With PW91, we obtain for a 2D form of WSe2 (keeping the TiSe2 lattice) a DOS near EF (about ±0.2 eV) of 0.397 states/eV per atom. Calculations on Pb3ZnS4 (R-3m, rhombohedral) with PET-MAD-S 1.6 (machine-learned potential) (remark: without LO-TO splitting) yield a maximum zone-center phonon frequency (no LO-TO splitting) of 264 cm-1. With DFT-HSE06, we obtain for a 2D form of SnSe a theoretical minimum direct band gap of 1.160 eV. With DFT-PBEsol, we obtain for a 2D form of PbBi2Se4 (+1% in-plane uniaxial strain perpendicular to the shortest lattice vector) an electron affinity χ of 5.15 eV. With DFT-r2SCAN, we obtain for ScCu2GaO4 (P-3m1) an enthalpy of formation of -2.02 eV per atom. Calculations on MgZr (R-3m, rhombohedral) with DFT-r2SCAN yield a ρ_calc of 4.283 g/cc, an average nearest-neighbor distance of 3.068 angstrom, a unit cell dimension a of 3.068 angstrom, a lattice constant c of 16.48 angstrom and an average nearest-neighbor distance at the 12-coordinate Zr site of 3.169 angstrom. Calculations on RbAu5 (P6/mmm, hexagonal) with revPBE yield a DOS near EF (about ±0.2 eV) of 0.223 states/eV per atom. With DFT-r2SCAN, we obtain for CuCrO2 (C2/m, monoclinic) a reciprocal of the direction-averaged inverse hole effective mass of 1.537 m_e and a max. atomic spin moment ms of 2.808 μ_B. Experimentally, CuCrO2 (R-3m) has an ordered moment of 2.8 μB (single crystal, for Cr, 5 K, neutron diffraction). With WC, we obtain for BaFeF4 (Cmc21) (no spin) an atomic volume of 13.8 Å^3/atom. Experiment gives BaFeF4 (Cmc21) a volume of 15.33 Å³/atom (diffraction). With DFT-PBE, we obtain for CrTiTaN3 (P3m1, trigonal) (remark: doubtful) a theoretical E_gap of 0.00 eV. Calculations on VW2Si6 (C2/m, monoclinic) with DFT-PBEsol yield an enthalpy of formation of -0.48 eV per atom. With WC, we obtain for layered LiTiO2 (+1.6% uniaxial deformation along [1-100]) a total density of states (TDOS) at EF of 0.397 states/eV per atom and an average Fermi velocity of 4.304 10⁵ m/s.